compound	symmetry	case	method	remark	result	lab value
Mg1 Mn1 Pt2	No. 47	3 GPa	GGA-PBEsol	-	volume 14 Å3/atom	-
C2 Nb4 S1 Zn1	No. 187	-	GGA-PBEsol	-	lowest zone-centre optic mode frequency (negative when imaginary) 89.44 cm-1; ρab (phonon-limited, 300 K) 37.76 μΩ cm; c-axis ρe-ph at 300 K 47.90 μΩ cm; total EPC strength λ 0.593; electron mean free path (EMFP) at 300 K 3.720 nm	-
Bi1 K1 Na2	No. 225	-	PET-OMat-S (machine-learned potential)	-	bulk elastic modulus 16 GPa	-
Na2MgCl4	Cmmm	-	r2SCAN+D4	without LO-TO splitting	highest Γ-point phonon frequency 306 cm-1	-
CsNdO2	R-3m	-	GGA-PBEsol	-	lowest zone-centre optic mode frequency (negative when imaginary) 47.32 cm-1	-
Hf2 Ni1 V3	No. 166	-	RPA@r2SCAN	-	E_f -0.2 eV per atom	-
SiC (silicon carbide)	No. 65	shear strain of +2.25% between the [010] and [100] directions	rev-vdW-DF2	-	total energy per atom referenced to zero strain 0.262 meV per atom; shear stress 0.266 GPa	-
PtAgIn6	P-6m2	-	PET-OMAD-S (machine-learned potential)	-	lowest zone-centre optic mode frequency (negative when imaginary) -53.60 cm-1	-
TiPtAuCu	I-4m2	-	SG4	-	volume 14 Å3/atom	-
Cu1 Mo1 Rh2	No. 139	-	HSE	-	DOS within ~0.4 eV of EF 0.397 states/eV per atom; largest normal-mode wavenumber at the simulation cell's Brillouin-zone center 256.1 cm-1	-
Cu1 Mg3 S3 Se1	No. 8	-	HSE	-	E_f -1.1 eV per atom	-
open-framework silicon (Si24)	-	-	GFN1-xTB (tight binding)	without LO-TO splitting	highest Γ-point phonon frequency 478 cm-1	Si (Fd-3m): highest zone-centre phonon 521 cm⁻¹ (at room temperature, by Raman spectroscopy)
Cs1 F6 Li1 Zr1	No. 149	-	HSE	-	lowest zone-centre optic mode frequency (negative when imaginary) 43.51 cm-1	-
Ag2 Ca1 Ga3	No. 191	-	PET-MAD-S 1.6 (machine-learned potential)	-	volume 19 Å3/atom	-
C4 Hf2 Nb1 V1	No. 65	-	HSE12s	-	volume 11 Å3/atom	-
TaV2Si6	C222	-	PET-OMat-S (machine-learned potential)	-	E_f -0.5 eV per atom	-